DFT results

Task: estimate the DFT-HSE06 result for CsScS2 (space group P63/mmc) (at 1.5 GPa).
Answer: calculated Eg^dir 3.527 eV

Q: What does DFT (LDA) give for trigonal As2Ba2Sr (space group P-3m1, No. 164) (+1.5% biaxial strain in the (0001) plane) (remark: without LO-TO splitting)?
A: The highest-frequency Γ mode without LO–TO splitting is 141 1/cm.

Q: What does PBEsol+DMFT give for NiCu2 (space group I4/mmm)?
A: The largest paramagnetic-state d-shell local moment at long times is 0.210 μB, the largest unscreened (instantaneous) d-shell local moment is 0.988 μB and the effective mass enhancement is 1.661.

Q: What does HSE06+BSE give for orthorhombic ordered Sn0.5Si0.5HfO4 (space group Immm, No. 71)?
A: The index of refraction at 589 nm (excitons included) is 2.030.

Q: What does SevenNet-l3i5 (machine-learned potential) give for tetragonal CuF2O2Pb2 (space group I4/mmm, No. 139)?
A: The lowest zone-centre optic mode frequency (negative when imaginary) is -43.37 1/cm.

Task: estimate the DFT (LDA) result for tetragonal CuNiS2 (space group P-4m2, No. 115).
Answer: bulk modulus B 38 GPa

Task: estimate the r²SCAN+D3(BJ) result for triclinic ordered AlTe0.75Se0.25At (space group P1, No. 1) (at 2 GPa).
Answer: lowest zone-centre optic mode frequency (negative when imaginary) 29.15 1/cm

Task: estimate the DFT-PBEsol result for tetragonal CuHf3Zn2 (space group P4/mmm, No. 123) (remark: without LO-TO splitting).
Answer: highest-frequency Γ mode without LO–TO splitting 174 1/cm

Task: estimate the DFT-r2SCAN result for orthorhombic BaO4Zn3 (space group Cmmm, No. 65) (remark: without LO-TO splitting).
Answer: highest-frequency Γ mode without LO–TO splitting 601 1/cm

Q: What does DFT-HSE06 give for hexagonal dihafnium sulfide (space group P63/mmc, No. 194) (-1.2% uniaxial strain along [11-20]) (remark: without LO-TO splitting)?
A: The highest-frequency Γ mode without LO–TO splitting is 327 1/cm.

Task: estimate the DFT-PBEsol result for cubic CHf8N (space group Fm-3m, No. 225) (on the lattice of Ti8CN).
Answer: electronic DOS in a window of about ±0.2 eV centered on the Fermi energy 0.691 states/eV per atom

Task: estimate the TASK result for orthorhombic ordered Mg0.25Zn0.75O (space group Cmmm, No. 65) (-1.6% uniaxial strain along [100]).
Answer: calculated Eg^dir 2.948 eV
In experiments on Mg0.25Zn0.75O (alloy, wurtzite, P63mc), the band gap is 3.8 eV (film, 300 K, optical absorption).

Q: What does DFT-r2SCAN give for orthorhombic Al2As3B3Sb2 (space group Imm2, No. 44) (at 8 GPa)?
A: The calculated E_gap is 0.00 eV.

Task: estimate the DFT-HSE06 result for orthorhombic Mo2Si6W (space group C222, No. 21).
Answer: lowest zone-centre optic mode frequency (negative when imaginary) 181.7 1/cm

Task: estimate the r²SCAN+D3(BJ) result for TaSnSe4 (space group P2/m).
Answer: electronic DOS in a window of about ±0.4 eV centered on the Fermi energy 0.330 states/eV per atom

Q: What does AM05 give for L12 Ir3Nb (+2.25% biaxial strain in the (001) plane, other dimensions held)?
A: The calculated E_gap is 0.00 eV.